cubic InOTi₃ in Pm3̄m by MACE-MPA-0 (machine-learned potential) → volume per atom 15 Å³/atom
tetragonal HfInMg₂Rh₄ in P4/mmm by LAK → ΔE_f -0.8 eV atom⁻¹
monoclinic AlGaIn₂S₂Te₂ in Pm by DFT (LDA) (remark: doubtful: it includes the strain energy of another functional's geometry) → ΔH_mix relative to InGaSTe (Pm) and InAlSTe (Pm) 14.90 meV/atom
Sr2AgAuO4 in C2/m by PET-OMat-S (machine-learned potential) (remark: without LO-TO splitting) → top zone-centre optical mode 536 1/cm
Cd3MgSSe3 in Pm by PET-OMat-S (machine-learned potential) → ΔE_f -0.8 eV atom⁻¹
HgTe in F-43m, -4.5% biaxial strain in the (001) plane by MACE-MPA-0 (machine-learned potential) → volume per atom 36 Å³/atom; vs observed: unstrained HgTe (F-43m): volume = 33.70 Å³/atom (diffraction)
ZrV4W in F-43m, at 6 GPa by SevenNet-l3i5 (machine-learned potential) → lowest q = 0 optical phonon frequency ν_opt (minus sign if imaginary) 77.75 1/cm
trigonal Al₂AsIn₄Sb₅ in P3m1, (0001)-plane biaxial strain: +1% by hybrid DFT (HSE06) → calculated bandgap energy 0.3 eV
rhombohedral Ag₃BaSi in R3m by DFT (r2SCAN) → N(E) within ~0.2 eV of E_F 0.336 states/eV per atom
Ga5PAs2Sb2 in R3m by DFT (r2SCAN) → ρ 5.211 g/cc, average distance from each atom to its closest neighbor 2.465 angstrom, lattice parameter a 4.113 angstrom, c lattice constant 50.43 angstrom, mean Ga-site bond distance (CN = 4) 2.522 angstrom
CoNi2In3 in P4/mmm by PBEsol+SOC → magnetic moment 0.1 μB/atom
B2 AlNi in Pm3̄m, [001], [110] shear strain component = +6.75% by hybrid DFT (HSE06) → calculated bandgap energy 0.0 eV; vs observed: unstrained AlNi (CsCl structure, Pm-3m): band gap = 0 eV (metallic, no gap)